DFT results

Crystal & Space group & System & Functional & Remark & Computed band gap [eV] & experimental value \\
\hline
Fr2CuAgO4 & Amm2 & +3% uniaxial strain along [100] & HSE06 & - & 2.73 & - \\
NiCuRu$_2$ & P4mm & on the lattice of Ru2PtNi & HSE06 & - & 0.00 & - \\
AlZn$_3$Zr$_2$ & Pmm2 & - & HSE12s & - & 0.00 & - \\
CuAlO$_2$ (copper aluminum oxide) & I$\bar{4}$2d & - & HISS & doubtful & 2.61 & - \\
NiSrF$_6$ & R$\bar{3}$ & on the lattice of CaNiF6 & GW (G₀W₀@PBE) & - & 4.52 & - \\
BeZn3S4 & P-43m & - & mTASK & - & 4.86 & - \\
ScInCu$_2$O$_4$ & P2/m & on the lattice of Cu2InAlO4 & HSE06 & - & 3.09 & - \\
GaNaRb$_2$I$_4$ & P2/m & - & r²SCAN & - & 3.39 & - \\
NiZnSc$_4$Mg$_4$ & Cmmm & - & HSE06 & - & 0.00 & - \\
InBa$_2$O$_3$F & P4/nmm & +2% biaxial strain in the (001) plane, other dimensions held & evGW@r²SCAN & - & 4.00 & unstrained InBa2O3F (P4/nmm): band gap 4.28 eV (powder, diffuse reflectance) \\
Al$_4$GaSb$_3$As$_2$ & R3m & - & MN12-SX & - & 0.56 & - \\
Ni$_3$W & Pm$\bar{3}$n & - & r²SCAN & - & 0.00 & - \\
Sn$_2$GeS$_2$Se$_4$ & P3m1 & - & HSE06+D3(BJ) & - & 0.64 & - \\
IrC & P6$_3$/mmc & - & HSE06 & - & 0.00 & - \\
CuAu-ordered copper indium sulfide & P$\bar{4}$m2 & +1% biaxial strain in the (100) plane & TPSSh & - & 0.73 & unstrained CuInS2 (tetragonal, I-42d): band gap 1.5 eV (direct) \\
HfPt2Ga & P63/mmc & -0.75% biaxial strain in the (11-20) plane & r²SCAN & - & 0.00 & - \\
Al$_2$Se$_5$ & C2/m & -1% uniaxial strain along [010] & r²SCAN+D3(BJ) & - & 1.62 & - \\
LiTeF$_6$ & Fm$\bar{3}$m & - & HSE06 & - & 0.00 & - \\
Ca3As2 & P-3m1 & - & TASK & - & 1.74 & - \\
Mg3ZnSe3Te & Cm & - & DD-PBE0 & - & 2.78 & - \\
ZnYLaCa & I4/mmm & - & PBEsol+SOC & - & 0.00 & - \\
CuIn2AsTe2 & I-4m2 & - & B3PW91 & - & 0.77 & - \\
double perovskite La$_2$MgGeO$_6$ & - & at 20 GPa & mTASK & - & 6.01 & - \\
Nb$_4$Ta & R$\bar{3}$m & - & HSE06 & - & 0.00 & - \\